Within AM05, the neutral point defect V_Sc (6-fold site) in Sc5CSe4 [I4/m] (30-site supercell) is found to have a density of states within about 0.4 eV of the Fermi level of 0.441 states/eV per atom. Zn3Mg2Te5 [I-4m2] was studied in HSE, where its volume equals 30.9 Å³ per atom. Within sX-LDA, the (001) surface of Rb2ZrCl2I4 [C2/m] (6.4 Å film) is found to have a calculated smallest direct gap of 2.601 eV. The (1 0 0) surface plane of Ga5P4Sb [I-4] (slab thickness = 17.6 Å) was studied in HSE, where its calculated smallest direct gap equals 1.762 eV. The point defect Li_Sn (next to 6 Te) in Sn6SSeTe4 [P-3m1] (substituted fraction x = 1/18) was studied in DFT-LDA, where its calculated gap between filled and empty levels equals 0.000 eV. Within GGA-PBEsol, a (110) film of MgC2 (about 14 Å thick, with Ge for the outermost C) is found to have a mean distance to the nearest neighbour of 1.625 Å, a height between the outermost atoms of 13.88 Å and a distance from a replaced site to the nearest atom of the rest of the film of 1.786 Å. Within MVS, a neutral H interstitial in ScPdZn4 [F-43m] (24-atom cell) is found to have a density of states within about 0.4 eV of the Fermi level of 0.533 states/eV per atom. The neutral point defect v_Al in Al2V6C [Immm] (36-atom cell, μ_i = μ_i(pure element)) was studied in HSE (remark: doubtful: it includes the strain energy of another functional's geometry), where its formation energy equals 4.12 eV. The (0 1 0) surface plane of Zn2Fr2Te3 [C2/m] (slab thickness = 6.7 Å) was studied in r2SCAN+D3(BJ) (remark: doubtful: the cell's symmetry or starting geometry may have kept it from a lower structure), where its electron affinity equals 2.23 eV. Within GAM, the (0 1 0) surface plane of SnZrHf [Pnma] (slab thickness = 9.6 Å) is found to have a density of states within about 0.2 eV of the Fermi level of 1.240 states/eV per atom. Within HSE12, the (110) surface of ZnBr2 [I-42d] (6.1 Å film) is found to have an ionization energy of 8.12 eV. Within r2SCAN+D3(BJ), a sheet of WMoVSe6 [Cm] (2 layers) is found to have a cleavage energy of 0.48 J/m². GaF3 [R-3m] was studied in GLLB-SC, where its electron effective mass equals 0.47 electron masses. Within HSE, a (10-10) surface slab of AlCu5 (~8 Å slab cut parallel to {11-20} of the hexagonal parent structure, with Co occupying the outermost Cu sites) is found to have a calculated band gap of 0.00 eV. Within SG4, the (1 0 0) surface plane of V5Ge [Cmmm] (slab thickness = 8.2 Å) is found to have a density of states within about 0.2 eV of the Fermi level of 1.039 states/eV per atom. Sr substituting for Y in cubic Laves phase YCo2 [Fd-3m] (25% Sr) was studied in r2SCAN+SOC, where its density of states within about 0.4 eV of the Fermi level equals 0.841 states/eV per atom, its net spin moment of the cell equals 8.637 μB, its largest spin moment on one atom equals 1.474 μB and its largest orbital moment on one atom, in size equals 0.085 μB. Sn2NiFeV2 [I-42d] was studied in r²SCAN, where its bulk modulus equals 158 GPa. The neutral point defect O_i in TaVO4 [P2/c] (24-atom cell, μ_i = μ_i(pure element)) was studied in HSE (remark: doubtful: it includes the strain energy of another functional's geometry), where its formation energy equals 2.49 eV. Within r²SCAN, Zn2Cd3Se3Te2 [Cm] is found to have a calculated band gap of 0.89 eV. Ga8PAs4Sb3 [Cm] was studied in r²SCAN, where its calculated widest gap near the Fermi level equals 0.315 eV and its calculated gap between filled and empty levels equals 0.315 eV. Within GGA-PBEsol, the point defect Cu_Ni in FeNi [P63/mmc] (substituted fraction x = 1/18) is found to have a lattice constant a of 2.480 Å, a lattice constant c of 8.109 Å, a mean distance from the doped site to its 12 nearest neighbours of 2.491 Å and a change in volume per atom of 0.317 %. Ti2CaO4 [Cmcm] was studied in r²SCAN, where its lattice constant a equals 3.072 Å, its lattice constant b equals 9.703 Å, its lattice constant c equals 10.03 Å, its density equals 4.438 g/cm³, its mean distance to the nearest neighbour equals 2.044 Å and its mean distance from Ca to its 6 nearest neighbours equals 2.359 Å. In the lab, it shows a = 3.136, b = 9.727, c = 9.976 Å (diffraction, on the paper's own axes). The (11-20) surface plane of AlGaNP [P3m1] (slab thickness = 7.0 Å) was studied in PBEsol+D3(BJ), where its calculated band gap equals 1.09 eV. Within HSE, the (10-10) surface plane of indium sulphide [R-3c] (slab thickness = 7.6 Å) is found to have an ionization energy of 7.06 eV. MgBaSi [Pnma] was studied in r²SCAN, where its bulk modulus equals 36 GPa. Within HSE, GaRu3Sc4 [R-3m] is found to have a density of states within about 0.2 eV of the Fermi level of 0.444 states/eV per atom. Within r²SCAN, Cu3Pt2Co3 [Pmmm] is found to have a density of states within about 0.4 eV of the Fermi level of 0.507 states/eV per atom, a spin polarisation near the Fermi level of -53.25 % and a largest spin moment on one atom of 2.128 μB. Within SevenNet-l3i5 (machine-learned potential), a neutral K interstitial in CsKSeF6 [P312] (27-atom cell, from the pure elements) is found to have a formation energy of -2.65 eV. The (10-10) surface plane of Bi2Zr6Mg [P-62m] (slab thickness = 20.2 Å) was studied in DFT-LDA (remark: doubtful: it includes the strain energy of another functional's geometry), where its surface energy equals 1.58 J/m². The (11-20) surface plane of Cd2SSe [P3m1] (slab thickness = 4.2 Å) was studied in DFT-LDA, where its ionization energy equals 6.20 eV. Within GGA-PBEsol, the (1 1 0) surface plane of AuMg2Sr [Cmcm] (slab thickness = 4.1 Å) is found to have a density of states within about 0.2 eV of the Fermi level of 0.557 states/eV per atom. Within r2SCAN+D3(BJ), a two-dimensional crystal of Mo4TaSe10 [P1] (2-layer-thick film) is found to have a density of states within about 0.2 eV of the Fermi level of 0.332 states/eV per atom.